HfMnGe (space group P-62m, hexagonal) by r2SCAN meta-GGA -> largest atomic moment 3.35 μB, magnetisation 0.66 T, size of the spin polarisation at Fermi level 2 %, lead of parallel spins over the best other order 84 meV per magnetic atom
Mn3Fe9Co (space group P1, triclinic) by r2SCAN meta-GGA -> largest atomic moment 3.26 μB, magnetisation 2.13 T, size of the spin polarisation at Fermi level 28 %
Mn11Pb8 (space group Pnma, orthorhombic) by r2SCAN meta-GGA -> largest atomic moment 4.20 μB, magnetisation 1.26 T, size of the spin polarisation at Fermi level 25 %, lead of parallel spins over the best other order 20 meV per magnetic atom
Ca3AgV4(PO4)8 (space group C2/m, monoclinic) by r2SCAN+U (remark: the magnetic order is undecided) -> largest atomic moment 0.81 μB, magnetisation 0.00 T
BaSr7Mn4Ge8O4S24 (space group Cm, monoclinic) by r2SCAN meta-GGA -> largest atomic moment 4.19 μB, magnetisation 0.00 T, lead of parallel spins over the best other order -12 meV per magnetic atom
ReFeSi (space group P3m1) by r2SCAN meta-GGA -> largest atomic moment 2.66 μB, magnetisation 0.00 T, size of the spin polarisation at Fermi level 0.00 %, lead of parallel spins over the best other order -42 meV per magnetic atom
FeNi5 (space group C2/m, monoclinic) by r2SCAN meta-GGA -> largest atomic moment 3.04 μB, magnetisation 1.17 T, size of the spin polarisation at Fermi level 68 %, lead of parallel spins over the best other order 48 meV per magnetic atom
FeO (space group C2/c) by r2SCANh -> largest atomic moment 3.37 μB, magnetisation 0.00 T, lead of parallel spins over the best other order -48 meV per magnetic atom; vs measured: FeO (Fm-3m): ordered moment = 4.03 μB (for Fe, for the composition Fe₀.₉₉O, at 8 K, by neutron diffraction, on a powder)
Li4Ni3Fe3W2O16 (space group Cm, monoclinic) by r2SCAN+U -> largest atomic moment 3.89 μB, magnetisation 0.16 T, lead of parallel spins over the best other order -18 meV per magnetic atom
CeFe4Al8 (space group I4/mmm, tetragonal) by r2SCAN meta-GGA -> largest atomic moment 2.13 μB, magnetisation 0.02 T, size of the spin polarisation at Fermi level 1 %
Y4CoTe (space group P21/m, monoclinic) by r2SCAN+rVV10 -> largest atomic moment 1.38 μB, magnetisation 0.00 T, size of the spin polarisation at Fermi level 0.00 %, lead of parallel spins over the best other order -19 meV per magnetic atom
MnIr2 (space group Cmcm) by r2SCAN meta-GGA -> largest atomic moment 3.45 μB, magnetisation 0.00 T, size of the spin polarisation at Fermi level 0.00 %, lead of parallel spins over the best other order -246 meV per magnetic atom
Sc3Al (space group P63/mmc, hexagonal) by r2SCAN meta-GGA -> largest atomic moment 0.38 μB, magnetisation 0.22 T, size of the spin polarisation at Fermi level 51 %, lead of parallel spins over the best other order 7 meV per magnetic atom
MnFe6Ge6 (space group P6/mmm, hexagonal) by r2SCAN meta-GGA -> largest atomic moment 3.96 μB, magnetisation 1.13 T, size of the spin polarisation at Fermi level 13 %, lead of parallel spins over the best other order 7 meV per magnetic atom
CeCrSbO6 (space group P-31c, trigonal) by r2SCAN+U (remark: the magnetic order is undecided) -> largest atomic moment 2.39 μB, magnetisation 0.00 T, lead of parallel spins over the best other order -1 meV per magnetic atom
MnRh2Se4 (space group C2/m, monoclinic) by r2SCAN+rVV10 -> largest atomic moment 4.17 μB, magnetisation 0.00 T, lead of parallel spins over the best other order -42 meV per magnetic atom
VMoAs2 (space group Pmc21) by r2SCAN meta-GGA -> largest atomic moment 1.31 μB, magnetisation 0.00 T, size of the spin polarisation at Fermi level 0.00 %, lead of parallel spins over the best other order -31 meV per magnetic atom
Ca12PdV7O32 (space group P1) by r2SCAN meta-GGA (remark: the magnetic order is undecided) -> largest atomic moment 0.25 μB, magnetisation 0.02 T, lead of parallel spins over the best other order 0.0 meV per magnetic atom
L21 Fe2MnSi by r2SCAN meta-GGA -> largest atomic moment 2.75 μB, magnetisation 0.00 T, size of the spin polarisation at Fermi level 0.00 %, lead of parallel spins over the best other order -49 meV per magnetic atom; vs measured: saturation moment per atom = 0.4625 μB (2 K, spontaneous magnetization)
NaBa3IrO6 (space group R-3c, rhombohedral) by r2SCAN meta-GGA -> largest atomic moment 0.82 μB, magnetisation 0.00 T
Sr7CuRu8F48 (space group P1, triclinic) by r2SCAN meta-GGA (remark: the magnetic order is undecided) -> largest atomic moment 1.19 μB, magnetisation 0.07 T, lead of parallel spins over the best other order 0.0 meV per magnetic atom
Zn7FeTa8O28 (space group P1) by r2SCAN meta-GGA (remark: the magnetic order is undecided) -> largest atomic moment 3.22 μB, magnetisation 0.08 T, lead of parallel spins over the best other order 0.0 meV per magnetic atom
FeGe3S8F48 (space group C2/m, monoclinic) by r2SCAN+rVV10 (remark: the magnetic order is undecided) -> largest atomic moment 3.13 μB, magnetisation 0.06 T, lead of parallel spins over the best other order 0.0 meV per magnetic atom
LaSi (lanthanum monosilicide) (space group Cmcm, orthorhombic) by r2SCAN meta-GGA (remark: the magnetic order is undecided) -> largest atomic moment 0.07 μB, magnetisation 0.03 T, size of the spin polarisation at Fermi level 19 %